DFT results

ilmenite-type zinc metagermanate (R-3, no. 148)
functional: rMS-RPBEl
hole effective mass mh* harmonically averaged over directions: 2.114 m_0

Al2GeSe (I-42d, no. 122)
functional: r2SCAN+rVV10
hole effective mass mh* harmonically averaged over directions: 0.525 m_0

bulk Janus 2H-MoSSe
functional: rev-vdW-DF2
hole effective mass mh* harmonically averaged over directions: 0.862 m_0

ordered Sc0.5In0.25Al0.25N (P4/mmm, no. 123)
functional: EV93
hole effective mass mh* harmonically averaged over directions: 0.325 m_0

ZnAl4As4Se (R3m)
functional: LDA
hole effective mass mh* harmonically averaged over directions: 0.272 m_0

ordered LiMg0.25Zn0.25Cd0.5As (I-42m, no. 121)
functional: HSE
hole effective mass mh* harmonically averaged over directions: 0.193 m_0
ΔE_mix vs. P-4m2 Li2MgCdAs2 and P-4m2 Li2ZnCdAs2: 1.448 meV/atom

Ca4H3F5 (P-43m, no. 215)
functional: TM
hole effective mass mh* harmonically averaged over directions: 2.100 m_0
median energy of optical transitions: 9.470 eV
ΔE_mix vs. Fm-3m CaF2 and Fm-3m CaH2: 2.805 meV/atom

CaAgF3 (calcium silver fluoride) (R3c, no. 161)
functional: HISS
remark: doubtful
hole effective mass mh* harmonically averaged over directions: 6.730 m_0

Al2Ga2N3P (Pm, no. 6)
functional: r²SCAN
hole effective mass mh* harmonically averaged over directions: 0.423 m_0
ΔE_mix vs. Pm Al4N3P and Pm Ga4N3P: -1.239 meV/atom

B5P2AsBiSb (P1, no. 1)
functional: HSE03
hole effective mass mh* harmonically averaged over directions: 0.346 m_0
G_VRH: 122.6 GPa
polycrystalline Young's modulus (Hill): 281.5 GPa
Γ-point frequency of the computational cell's topmost phonon branch: 763.4 cm⁻¹
ΔE_mix vs. P1 B5P2AsSb2 and P1 B5P2AsBi2: 0.157 meV/atom
Poisson's ratio (Voigt–Reuss–Hill average): 0.148

strontium carbonate (P21/m, no. 11)
functional: GGA-PBEsol
hole effective mass mh* harmonically averaged over directions: 1.940 m_0
G_VRH: 27.54 GPa
polycrystalline Young's modulus (Hill): 71.91 GPa
Poisson's ratio (Voigt–Reuss–Hill average): 0.306
longitudinal sound velocity vl (polycrystalline): 5.147 km/s
experiment: SrCO3 (Pnma): shear modulus 31 GPa (Brillouin scattering), longitudinal speed of sound 5.3 km/s (isotropic average from Brillouin elastic constants)

La2YIn3Te6 (lanthanum yttrium indium telluride) (C2/m, no. 12)
functional: BEEF-vdW
hole effective mass mh* harmonically averaged over directions: 0.246 m_0

InSiTe3 (C2/m, no. 12)
functional: TM
hole effective mass mh* harmonically averaged over directions: 0.419 m_0

Na2Sc2TiSn3O12 (R3, no. 146)
functional: GGA-PBEsol
remark: doubtful
hole effective mass mh* harmonically averaged over directions: 4.589 m_0

Y3AlInN5 (yttrium aluminum indium nitride) (Imm2, no. 44)
functional: LAK
hole effective mass mh* harmonically averaged over directions: 0.552 m_0

4H-cadmium dibromide
functional: r2SCAN+D3(BJ)
remark: doubtful
hole effective mass mh* harmonically averaged over directions: 1.328 m_0

GaAl3BAs5 (R3m, no. 160)
functional: LDA
remark: doubtful: the gap is so narrow that the bands may be inverted
hole effective mass mh* harmonically averaged over directions: 0.121 m_0

KSn2S4 (potassium tin sulfide) (Cm, no. 8)
functional: r²SCAN
hole effective mass mh* harmonically averaged over directions: 2.861 m_0

WMo2SSe5 (Cm, no. 8)
functional: TASK
hole effective mass mh* harmonically averaged over directions: 0.850 m_0

La2GeI2 (P-3m1, no. 164), ultrathin sheet, 1 layer thick
functional: rVV10
remark: doubtful
hole effective mass mh* harmonically averaged over directions: 0.318 m_0

SnGe2SiS8 (P2)
functional: LAK
remark: doubtful
hole effective mass mh* harmonically averaged over directions: 1.510 m_0

Hf2PtNiSi2 (hafnium platinum nickel silicide) (R3m, no. 160)
functional: r2SCAN-L
hole effective mass mh* harmonically averaged over directions: 0.635 m_0

Cd2Zn3S2Se3 (R3m)
functional: GGA-PBEsol
hole effective mass mh* harmonically averaged over directions: 0.295 m_0
G_VRH: 23.05 GPa
polycrystalline Young's modulus (Hill): 61.56 GPa
elastic stiffness coefficient c11: 96.52 GPa
elastic stiffness coefficient c12: 44.69 GPa

B3PN2 (Cmcm, no. 63)
functional: vdW-DF
hole effective mass mh* harmonically averaged over directions: 0.295 m_0

SbAs5S3Se6 (Cm)
functional: r2SCAN+D3(BJ)
hole effective mass mh* harmonically averaged over directions: 0.696 m_0
median energy of optical transitions: 2.565 eV
ΔE_mix vs. R-3m Sb2SSe2 and R-3m As2SSe2: 3.717 meV/atom

ordered SnGeSe0.5S2.5 (P21, no. 4)
functional: r2SCAN+rVV10
hole effective mass mh* harmonically averaged over directions: 0.683 m_0
ΔE_mix vs. P21/c SnGeSe3 and P21/c SnGeS3: 4.601 meV/atom

AgInSeTe (Cc, no. 9)
functional: TASK
hole effective mass mh* harmonically averaged over directions: 0.260 m_0

Tl4Cr2F2I3Cl3 (C2, no. 5)
functional: HSE
hole effective mass mh* harmonically averaged over directions: 0.464 m_0
maximum local spin moment: 3.341 Bohr magnetons

Cs2In2As2O (C2/m)
functional: vdW-DF3-opt2
hole effective mass mh* harmonically averaged over directions: 0.669 m_0

CdSn3At8 (Pm, no. 6)
functional: r2SCAN+rVV10
hole effective mass mh* harmonically averaged over directions: 0.668 m_0
G_VRH: 7.58 GPa
polycrystalline Young's modulus (Hill): 19.70 GPa
ΔE_mix vs. R-3m CdAt2 and R-3m SnAt2: 5.524 meV/atom
Poisson's ratio (Voigt–Reuss–Hill average): 0.299

germanium(II) selenide (R-3m, no. 166), ultrathin sheet, 3L
functional: LDA
remark: doubtful: the gap is so narrow that the bands may be inverted
hole effective mass mh* harmonically averaged over directions: 0.258 m_0

MgAg2TiS4 (magnesium silver titanium sulfide) (I-4, no. 82)
functional: r²SCAN
hole effective mass mh* harmonically averaged over directions: 1.121 m_0
G_VRH: 12.80 GPa
polycrystalline Young's modulus (Hill): 35.88 GPa
elastic stiffness coefficient c11: 74.41 GPa
elastic stiffness coefficient c12: 54.49 GPa
elastic stiffness coefficient c13: 54.73 GPa